RPA@r2SCAN predicts that hexagonal TiB$_2$ has an E$_{form}$ of -1.05 eV atom⁻¹. Measurements on TiB2 (P6/mmm) find a formation enthalpy of -328.5 kJ/mol (298 K, solute-solvent drop calorimetry).

r²SCAN gives HgPb$_2$I$_4$ [#12] an E$_{form}$ of -0.75 eV atom⁻¹.

r²SCAN gives MgTaN2 [R-3m] an E$_{form}$ of -1.27 eV atom⁻¹.

r²SCAN gives Mg$_2$NiCu [#225] an E$_{form}$ of -0.08 eV atom⁻¹.

OFR2 gives MoRuAu [#107] an E$_{form}$ of 0.23 eV atom⁻¹.

LDA predicts that Hf$_2$TiSe$_6$ [#148] has an E$_{form}$ of -1.26 eV atom⁻¹.

optB86b-vdW gives Ga2Al2As3Sb [C2] an E$_{form}$ of -0.32 eV atom⁻¹.

PBEsol predicts that CuSnAsSb [#160] has an E$_{form}$ of 0.13 eV atom⁻¹.

PBEsol gives Al$_2$Ga$_2$PAs$_3$ [#25] an E$_{form}$ of -0.40 eV atom⁻¹.

PBEsol predicts that CsLiPdF$_6$ [#149] has an E$_{form}$ of -2.12 eV atom⁻¹.

PET-MAD-S 1.6 (machine-learned potential) gives LaMgAg [I4/mmm] (remark: doubtful: it relaxed to a cell whose proportions differ from the given one's by over 8%) an E$_{form}$ of -0.24 eV atom⁻¹.

PBEsol predicts that Ag4CaP2 [R-3m] has an E$_{form}$ of -0.29 eV atom⁻¹.

HSE06 gives SbGa3Se4Te2 [Cm] an E$_{form}$ of -0.45 eV atom⁻¹.

PBEsol gives NaAg$_2$TiF$_7$ [#8] an E$_{form}$ of -2.36 eV atom⁻¹.

PET-OMat-S (machine-learned potential) gives YGaH$_6$ [#166] an E$_{form}$ of -0.03 eV atom⁻¹.

PBEsol predicts that SrAgPdGe$_2$ [#119] has an E$_{form}$ of -0.54 eV atom⁻¹.

r²SCAN predicts that Cu$_3$VSe$_3$Te [#160] has an E$_{form}$ of -0.51 eV atom⁻¹.

PBEsol predicts that Mg$_3$HgSe$_4$ [#166] has an E$_{form}$ of -0.93 eV atom⁻¹.

optB88-vdW gives FeCo2Ni5 [P2/m] (remark: doubtful: it includes the strain energy of another functional's geometry) an E$_{form}$ of -0.01 eV atom⁻¹.

PBEsol gives MgZn$_5$S$_2$Te$_4$ [#8] an E$_{form}$ of -0.60 eV atom⁻¹.

AM05 gives MgNi$_2$Cu$_3$ [#191] an E$_{form}$ of 0.01 eV atom⁻¹.

SevenNet-l3i5 (machine-learned potential) predicts that Ta$_2$WReP$_4$ [#187] has an E$_{form}$ of -0.65 eV atom⁻¹.

r²SCAN predicts that YAlB [#63] has an E$_{form}$ of -0.31 eV atom⁻¹.

rVV10 predicts that CdPSeTe$_2$ [#12] has an E$_{form}$ of -0.12 eV atom⁻¹.